Simulation summary

Calculations on ZrHfC2 (P4/mmm) (on the lattice of ZrTaC2) with r²SCAN yield a ρλ figure of merit for basal-plane transport of 31.47 10⁻¹⁶ Ω m², a ρ$_{0}$ × λ (∥ c) of 30.77 10⁻¹⁶ Ω m², a VRH Poisson's ratio of 0.220, an isotropic aggregate V$_{P}$ of 7.577 km s⁻¹, a speed of sound (shear waves, polycrystal) of 4.542 km s⁻¹ and a Θ$_{D}$ (elastic) of 653.9 K.
Calculations on layered LiRhO$_{2}$ with GGA-PBEsol yield an atomic volume of 9.3 Å³/atom.
With TPSS, we obtain for AgIr (P4/mmm) (remark: doubtful: the cell and its end members may not have kept one structure) an alloy formation energy referenced to the Fm$\bar{3}$m phases of iridium and silver of 557.5 meV per atom.
Calculations on TiTaN$_{2}$ (P$\bar{6}$m2) with r²SCAN yield a bulk modulus of 320 GPa.
With MACE-MPA-0 (machine-learned potential), we obtain for TiMoN (I41md) a bulk modulus of 235 GPa.
With LDA (VWN), we obtain for cooperite (platinum(II) sulfide) (+1.5% uniaxial strain parallel to [001]) a calculated bandgap of 0.28 eV. Experiment gives unstrained PtS (P42/mmc) a band gap of 1.4 eV (powder, diffuse reflectance).
Calculations on Li$_{2}$AuIn (F$\bar{4}$3m) with DFT-LDA yield a c$_{44}$ of 47.43 GPa and a VRH Poisson's ratio of 0.348.
Calculations on BaAlGeH (P3m1) (P = 2 GPa) with HSE yield a calculated min. direct gap of 1.802 eV.
Calculations on Ru$_{4}$Al$_{3}$Si (Im$\bar{3}$m) with GGA-PBEsol yield an atomic volume of 12.9 Å³/atom.
Calculations on alpha-zirconium (P6$_{3}$/mmc) with DFT-LDA yield an atomic volume of 21.7 Å³/atom. In the lab, it shows a volume of 23.28 Å³/atom (diffraction).
Calculations on zinc-blende InP (F-43m) (-0.75% uniaxial strain along [001]) with PET-OMat-S (machine-learned potential) yield an energy difference ΔE with respect to the unstrained lattice of 0.202 meV per atom and an applied uniaxial stress (σ > 0 for tension) of -0.357 GPa.
Calculations on Heusler YAg$_{2}$In with GGA-PBEsol yield a bulk modulus of 90 GPa.
Calculations on nickel monoaluminide (R$\bar{3}$m) (fixed AgAl cell) with DFT-LDA (remark: doubtful) yield a mean carrier speed at the Fermi energy of 3.558 10⁵ m/s.
With r²SCAN, we obtain for TiNbC$_{2}$ (I4$_{1}$/amd) a c$_{33}$ of 610.4 GPa, a c$_{44}$ of 199.8 GPa, a VRH Poisson's ratio of 0.198, an isotropic aggregate V$_{P}$ of 9.550 km s⁻¹, a speed of sound (shear waves, polycrystal) of 5.859 km s⁻¹ and a Θ$_{D}$ (elastic) of 873.5 K.
Calculations on L21 TiNi$_{2}$Sn with DFT-LDA yield an atomic volume of 13.3 Å³/atom. When it is measured, the volume is 14.11 Å³/atom (diffraction).
Calculations on WMoGeSi (P3m1) with GGA-PBEsol yield a c$_{13}$ of 187.7 GPa, a c$_{33}$ of 390.5 GPa, a c$_{44}$ of 196.5 GPa, a ħω_p (directional average) of 3.596 eV, an unscreened plasma energy in the basal plane of 3.253 eV and a bare c-axis plasma frequency ω$_{p}$,c of 4.199 eV.
With PET-OMAD-S (machine-learned potential), we obtain for A15 Mo3Ge (Pm-3n) a bulk modulus of 234 GPa.
Calculations on B2 ruthenium aluminide with r²SCAN yield an atomic volume of 13.3 Å³/atom. Measurements on RuAl (Pm-3m) find a volume of 13.39 Å³/atom (diffraction).
With rSCAN, we obtain for zinc-blende ZnS (F-43m) (at 5 GPa) an atomic volume of 18.4 Å³/atom. Experimentally, ZnS (F-43m) at ambient pressure has a volume of 20.51 Å³/atom (diffraction).
With rVV10, we obtain for antifluorite Na2S (Fm-3m) (-2% biaxial strain in the (001) plane) an atomic volume of 22.4 Å³/atom. In experiments on unstrained Na2S (Fm-3m), the volume is 23.39 Å³/atom (diffraction).
Calculations on cubic gallium phosphide (-0.75% isotropic strain within the (001) plane) with GGA-PBEsol yield an electron effective mass m* of 0.31 m0. Experimentally, GaP (F-43m) has an electron mass of 0.25 m_e (n-type, cyclotron mass, B along [100], pulsed-field cyclotron resonance).
With GGA-PBEsol, we obtain for lutetium (P6$_{3}$/mmc) (+3% isotropic strain within the (0001) plane) a lattice strain Δd/d$_{0}$ of the (0001) planes of -1.346 %.
With r²SCAN, we obtain for Hf$_{2}$Pd (I4/mmm) a density of states N(E) averaged over approximately E$_{F}$ ± 0.2 eV of 0.591 states/eV per atom, a mean carrier speed at the Fermi energy of 4.990 10⁵ m/s, a ħω_p (directional average) of 4.766 eV, an unscreened plasma energy in the basal plane of 4.832 eV, a bare c-axis plasma frequency ω$_{p}$,c of 4.633 eV and a product of resistivity and electron mean free path, averaged over directions of 12.12 10⁻¹⁶ Ω m².
Calculations on face-centered cubic aluminum (+1.5% isotropic strain within the (001) plane) with r²SCAN (remark: doubtful: the k-mesh, or the interpolation on it, may be too coarse) yield a ρ$_{ab}$ (phonon-limited, 300 K) of 2.300 μΩ·cm, a phonon resistivity ρ$_{ph}$ parallel to c at T = 300 K of 2.323 μΩ·cm, a λ$_{ep}$ of 0.405 and an electronic mean free path ℓ at 300 K of 24.90 nm. Measurements on unstrained Al (Fm-3m) find a resistivity of 2.6 μΩ cm (bulk) and an electron–phonon coupling constant of 0.4 (approximate). Measurements on unstrained Al (fcc, Fm-3m) find a resistivity of 2.7 μΩ cm (298 K).